Simulation summary

Crystal, Space group, Theory, Computed band gap [eV], expt.
Li2WO4·H2O, "P1, No. 1", DFT-r2SCAN, 5.66, -
Na2CO3, Pmmn, DFT-HSE06, 5.69, -
GaOI, "Pca2_1, No. 29", HSE06 with spin-orbit coupling, 1.54, -
MnMgI6, "R3, No. 146", r2SCAN+rVV10, 0.25, -
lead hafnium oxide (PbHfO3), "Ima2, No. 46", DFT-HSE06, 3.90, "PbHfO3 (perovskite, Pbam): band gap = 3.4 eV (optical measurement)"
InKO2, "R-3m, No. 166", DFT-HSE06, 3.73, -
CdHgSbBr, "Pmma, No. 51", DFT-HSE06, 1.66, -
Cs2ZrI6, Fm-3m, DFT-HSE06, 2.60, -
InNaH4, "Cmcm, No. 63", G0W0 with spin-orbit coupling, 6.71, -
Ga2BaH2, "P-3m1, No. 164", r2SCAN+D3, 0.00, -
Li2CdSe2, R3m, DFT-HSE06, 2.47, -
SiIBr3, "R3m, No. 160", rev-vdW-DF2, 2.53, -
Cs2BeTiO4, Pnma, DFT-HSE06, 5.72, -
ThGeTe4, Cmc21, DFT-HSE06, 1.14, -
lead(II) tellurite (PbTeO3), "R3m, No. 160", DFT-HSE06, 2.76, -
Na2LiF3, P-3m1, DFT-PBEsol, 6.70, -